{"formula": "tetragonal Cu₂GaGe₃", "sg": "P4̄m2, no. 115", "xc": "MACE-MPA-0 (machine-learned potential)", "formation energy [eV per atom]": 0.07}
{"formula": "SrZrP2O8", "sg": "C2/m", "xc": "rMS-RPBEl", "volume [Å³ per atom]": 14.8}
{"formula": "cubic MoNiAl₂", "sg": "Fm3̄m, no. 225", "case": "(001) biaxial strain, ε = +1%", "xc": "hybrid DFT (HSE06)", "volume [Å³ per atom]": 13.5}
{"formula": "orthorhombic La₃SbTe₂", "sg": "Immm, no. 71", "xc": "PET-OMAD-S (machine-learned potential)", "lowest optical phonon at the zone centre (negative if imaginary) [cm⁻¹]": 34.09}
{"formula": "cubic TiAgNiAl", "sg": "F4̄3m, no. 216", "case": "at the lattice parameters of TiRhNiAl", "xc": "BEEF-vdW", "density of states within about 0.2 eV of the Fermi level [states/eV per atom]": 0.527, "mean Fermi velocity [10⁵ m/s]": 3.225, "largest spin moment on one atom [μB]": 0.000, "Drude plasma energy (mean over directions) [eV]": 3.289, "resistivity times mean free path, ρλ (mean over directions) [10⁻¹⁶ Ω m²]": 15.86}
{"formula": "white phosphorus", "sg": "P1̄, no. 2", "case": "under an applied pressure of 1 GPa", "xc": "rVV10", "volume [Å³ per atom]": 24.2, "lab value": "P (P-1) at ambient pressure: volume = 26.47 Å³/atom (158 K, diffraction)"}
{"formula": "rhombohedral TaSe₂ (tantalum diselenide)", "sg": "R3̄m, no. 166", "case": "biaxially strained by +3% in the (0001) plane, cell otherwise fixed", "xc": "rVV10", "remark": "without LO-TO splitting", "highest zone-center phonon [cm⁻¹]": 236}
{"formula": "monoclinic Mg₃CdO₄", "sg": "C2/m, no. 12", "xc": "DFT (PBEsol)", "hole mass (harmonic mean over directions) [m_e]": 1.189, "shear modulus (Hill average) [GPa]": 89.77, "Young's modulus (Hill average) [GPa]": 224.8, "Poisson's ratio (Hill average)": 0.252, "longitudinal speed of sound in a polycrystal [km/s]": 7.362}